Calculated properties

According to DFT (LDA), the (110) facet of chalcopyrite-type zinc germanium phosphide (3.9 Å film) has an E$_{vac}$ − E$_{VBM}$ of 5.9 eV.
When TiO2 (P42/mnm) is measured, the ionisation energy is 7.36 eV (single crystal, (001) face, photoelectron spectroscopy). According to DFT (LDA), the (001) facet of orthorhombic TiO$_{2}$ (titanium dioxide) [Pnma] (9.1 Å film) has an E$_{vac}$ − E$_{VBM}$ of 6.8 eV.
According to DFT-PBE, the (11-20) facet of trigonal ordered HgSe$_{0.5}$Te$_{0.5}$ [P3m1] (6.9 Å film) has an E$_{vac}$ − E$_{VBM}$ of 5.4 eV.
At the revPBE level, the (11-20) facet of trigonal In$_{3}$AsSb$_{2}$ [P3m1] (6.8 Å film) shows an E$_{vac}$ − E$_{VBM}$ of 4.5 eV.
According to HSE03, an isolated sheet of BiSb$_{3}$O$_{4}$Br$_{4}$ (remark: doubtful) has an E$_{vac}$ − E$_{VBM}$ of 7.1 eV.
According to DFT-PBE, the (010) surface of GeSiO4 [P21/c] (4.3 Å film) has an E$_{vac}$ − E$_{VBM}$ of 8.8 eV.
According to DFT-PBE, the (11-20) facet of rhombohedral ordered In$_{0.5}$Al$_{0.5}$Sb [R3m] (11.4 Å film) has an E$_{vac}$ − E$_{VBM}$ of 4.7 eV.
At the HSE03 level, a neutral P vacancy (VP) in a sheet of MnPS$_{3}$ (manganese phosphorus trisulfide) (30-atom cell) (remark: not the ground state; doubtful: the step to a band edge, which was taken from another method's bands, may not hold here) shows an E$_{vac}$ − E$_{VBM}$ of 6.0 eV.
When the (110) surface of InAs (F-43m) is measured, the ionisation energy is 5.37 eV (single crystal, (110) face, 1x1 surface). According to RPBE, the (110) facet of cubic indium arsenide [F-43m] (10.9 Å film) has an E$_{vac}$ − E$_{VBM}$ of 4.8 eV.
As measured, Sb2Se3 (orthorhombic, Pbnm setting, Pnma) has an ionisation energy of 5.13 eV ((100) face, XPS valence band edge and secondary electron cut-off). According to PBEsol+D3(BJ), an isolated sheet of orthorhombic Sb$_{2}$Se$_{3}$ (antimony selenide) [Pnma] (1 layer) has an E$_{vac}$ − E$_{VBM}$ of 5.2 eV.
At the DFT (r2SCAN) level, an isolated sheet of Zr$_{3}$SeS$_{5}$ shows an E$_{vac}$ − E$_{VBM}$ of 6.5 eV.
At the DFT-PBE level, the (001) facet of α-cristobalite germanium dioxide (9.1 Å film) shows an E$_{vac}$ − E$_{VBM}$ of 8.1 eV.
According to DFT-PBE, the (11-20) facet of rhombohedral ordered CaSe$_{0.5}$Te$_{0.5}$ [R-3m] (4.4 Å film) has an E$_{vac}$ − E$_{VBM}$ of 4.9 eV.
At the PBEsol+D3 level, the (110) facet of zinc-blende boron phosphide (12.8 Å film) shows an E$_{vac}$ − E$_{VBM}$ of 5.5 eV.
At the DFT (r2SCAN) level, the (0001) surface of InGaO3 [R-3] (19.1 Å film) shows an E$_{vac}$ − E$_{VBM}$ of 6.3 eV.
At the DFT (LDA) level, the (11-20) surface of Al2NP [R3m] (7.0 Å film) shows an E$_{vac}$ − E$_{VBM}$ of 5.4 eV.